Simulation summary

DFT-PBEsol run on GeSiN2O (Cc) finished: static εr = 6.8
DFT-PBEsol run on wurtzite AlN (P63mc), +1.2% biaxial strain in the (0001) plane finished: static εr = 9.0; vs measured: unstrained AlN (P63mc): static permittivity 8.8 (298 K)
DFT-PBEsol run on Mg2ZnO3 (P-3m1), +1.6% uniaxial strain along [0001], other dimensions held finished: static εr = 15.6
DFT-PBE run on aluminum tantalate (I-4m2), -3% (001) biaxial strain, out-of-plane dimension fixed finished: static εr = 14.1
DFT-PBEsol run on titanium dioxide (P3_121) finished: static εr = 8.1; vs measured: TiO2 (phase not stated): static permittivity 90 (ceramic, 293 K)
DFT-PBEsol run on SnO2 (Fd-3m) finished: static εr = 7.5; vs measured: SnO2 (P42/mnm): static permittivity 12.5
PBE+D3(BJ) run on α-HAlO2 finished: static εr = 8.7
DFT-PBEsol run on cubic zirconium oxysulfide finished: static εr = 17.5
DFT-PBE run on Al2InN3 (P-3m1) finished: static εr = 28.6
DFT-PBEsol run on Ca2ZnN2 (I4/mmm) (remark: doubtful) finished: static εr = 15.5
DFT-PBE run on tetragonal lead titanate finished: static εr = 32.9; vs measured: static permittivity 200 (perovskite, approximate value)
DFT-PBEsol run on CsHClF (Ima2), -1.5% biaxial strain in the (010) plane finished: static εr = 6.3
DFT-PBEsol run on K2NaCl3 (P-3m1), +1.5% biaxial strain in the (0001) plane, other dimensions held finished: static εr = 6.2
DFT-PBEsol run on ordered ZnS0.5Se0.5 (P3m1) finished: static εr = 9.6
DFT-PBE run on cubic perovskite barium zirconate, uniaxial strain ε = +0.5% along [111] (remark: doubtful) finished: static εr = 67.4; vs measured: unstrained BaZrO3 (cubic perovskite, Pm-3m): static permittivity 43
DFT-PBEsol run on Ba2ZrTiO6 (I4/mmm), on the lattice of Sr2ZrTiO6 finished: static εr = 54.7
DFT-PBEsol run on ZrSiC2 (P6_3mc), +1% (0001) biaxial strain (remark: doubtful) finished: static εr = 19.7
DFT-PBE run on tetragonal zirconia finished: static εr = 92.2; vs measured: static permittivity 26 (tetragonal, ceramic, 298 K, at 100 kHz)
DFT-PBE run on LiNbO3-type magnesium metasilicate, uniaxial strain ε = +1.5% along [0001] finished: static εr = 14.2; vs measured: unstrained MgSiO3 (enstatite, Pbca): static permittivity 8.23 (natural mineral)
DFT-PBEsol run on lithium thiogallate (P-3m1), +3% (0001) biaxial strain, out-of-plane dimension fixed finished: static εr = 24.7
DFT-PBEsol run on HfO2 (Pca21), +2% uniaxial strain along [100], other dimensions held finished: static εr = 23.0; vs measured: HfO2 (orthorhombic ferroelectric, Pca21): static permittivity 30 (approximate value, polycrystalline film)
DFT-PBEsol run on BaLuO2I (Cmcm) finished: static εr = 13.3
DFT-PBEsol run on lithium hexafluoroarsenate (R-3) finished: static εr = 5.7
DFT-PBEsol run on magnesium silicon nitride (R-3m) finished: static εr = 15.7; vs measured: MgSiN2 (Pna21): static permittivity 9.5 (powder)